Calculated properties

LDA predicts that MgCdScN (space group P2/m, no. 10) (1/1 SL) (remark: doubtful: it includes the strain energy of another functional's geometry) has a ΔH_f of -0.22 eV/atom.

r²SCAN predicts that Ni4BC (space group P-6m2, no. 187) (1/1 SL) has a density of states N(E) averaged over approximately E_F ± 0.4 eV of 0.482 states/eV per atom.

GGA-PBEsol predicts that La2Se3 (space group P21/m, no. 11) has an avg. distance from Se to its 4 NNs of 3.028 Å.

LDA predicts that Ca2CuZn4Ge3 (space group P-4m2, no. 115) has an atomic volume of 17.2 A^3/atom.

GGA-PBEsol gives KInAs (space group C2/m, no. 12) a ΔH_f of -0.41 eV/atom.

r²SCAN gives SrCaAu2Zn2 (space group Pmc21) (1 + 1 superlattice) a ΔH_f of -0.63 eV/atom.

MACE-MPA-0 (machine-learned potential) predicts that Ca2VO3 (space group P-3m1, no. 164) (remark: not the ground state) has a K_0 of 124 GPa.

PET-OMat-S (machine-learned potential) predicts that FeCo4Pt (space group Amm2, no. 38) has an atomic volume of 11.9 A^3/atom.

GGA-PBEsol gives Hf6PtPd (space group Pm-3) an atomic volume of 19.1 A^3/atom.

LDA gives Cu2ScAlO4 (space group R-3m, no. 166) (2/2 SL) an atomic volume of 10.9 A^3/atom.

HSE predicts that BaCuSi2 (space group Cmcm) has a ΔH_f of -0.24 eV/atom.

r²SCAN gives Co3Ni3Pt2 (space group Pmmn) (2 + 2 superlattice) a density of states N(E) averaged over approximately E_F ± 0.4 eV of 0.912 states/eV per atom, a spin polarization around the Fermi energy of -68.70 %, a maximum local spin moment of 2.079 Bohr magnetons and an orbital moment m_orb of the most strongly magnetic element of 0.076 Bohr magnetons.

r²SCAN gives Mn2CoNiSi2 (space group Pmc21, no. 26) (1/1 SL) a ΔH_f of -0.50 eV/atom.

LDA gives In2Ga2P2AsSb (space group C2, no. 5) (1/1 SL) (remark: doubtful: the gap is so narrow that the bands may be crossed or inverted) a calculated energy gap of 0.14 eV.

GGA-PBEsol predicts that MgCrN2 (space group P63/mmc, no. 194) has an atomic volume of 8.5 A^3/atom.

r²SCAN predicts that PdPtTe2 (space group P-6m2, no. 187) (2/2 SL) has a density of states N(E) averaged over approximately E_F ± 0.4 eV of 0.516 states/eV per atom.

PET-OMat-S (machine-learned potential) predicts that Co2Ir2Rh (space group P4/n, no. 85) (2/2 SL) has an atomic volume of 13.1 A^3/atom.

r²SCAN gives In4HgSeTeS (space group Pm, no. 6) (2/2 SL) a ΔH_f of -0.37 eV/atom.

In the lab, PtCu3 (Pm-3m) shows a = 3.682 Å (ordered Cu3Au type). GGA-PBEsol gives PtCu3 (space group Pm-3m) a unit-cell edge length a of 3.669 Å, a crystal density of 12.96 g/cm³, a mean NN distance of 2.595 Å and an avg. distance from Cu to its 12 NNs of 2.595 Å.

As measured, KBr (Fm-3m) has a = 6.59 Å (rock salt, single crystal, X-ray diffraction) and a density of 2.75 g/cm³ (cubic, specific gravity). r²SCAN gives B1 KBr a unit-cell edge length a of 6.609 Å, a crystal density of 2.738 g/cm³, a mean NN distance of 3.304 Å and an avg. distance from Br to its 6 NNs of 3.304 Å.

evGW0@r2SCAN predicts that Rb2K2ZnCdPbSn (space group Cm, no. 8) (1/1 SL) has a calculated energy gap of 0.79 eV.

Experimentally, NbN (P63/mmc) has a volume of 10.55 Å³/atom (diffraction). GGA-PBEsol gives δ′-NbN an atomic volume of 10.4 A^3/atom.

HSE predicts that Ti3Mn3O (space group P31m, no. 157) (1/1 SL) (remark: doubtful) has a maximum local spin moment of 3.828 Bohr magnetons.

LAK gives Pd5Sn (space group Cmmm, no. 65) a ΔH_f of -0.31 eV/atom.

PET-OMat-S (machine-learned potential) gives Nb2Co3Ru (space group R-3m, no. 166) a ΔH_f of -0.13 eV/atom.

r²SCAN gives NaLiPbGeBr3Cl3 (space group R3) (1 + 1 superlattice) an atomic volume of 28.5 A^3/atom.

r2SCAN+SOC gives Au4CuIn (space group Cmmm) (remark: doubtful: it includes the strain energy of another functional's geometry) a ΔH_f of -0.07 eV/atom.

HSE gives TaSbRh6 (space group P4/mmm, no. 123) (1/1 SL) a ΔH_f of -0.65 eV/atom.

PET-OMat-S (machine-learned potential) gives WIr4 (space group I4/m) an atomic volume of 14.8 A^3/atom.

vdW-DF-C09 predicts that Y10BC (space group P21/m, no. 11) (2/2 SL) has a density of states N(E) averaged over approximately E_F ± 0.4 eV of 1.403 states/eV per atom.

rVV10 predicts that HfTiS4 (space group P-3m1) (2 + 2 superlattice) has an atomic volume of 21.2 A^3/atom.

PBEsol+DMFT gives YCoBi2 (space group P4/nmm, no. 129) a largest local d moment surviving at long times in the paramagnet of 0.715 Bohr magnetons, a largest instantaneous d-electron local moment of 1.523 Bohr magnetons and a mass enhancement factor of 2.296.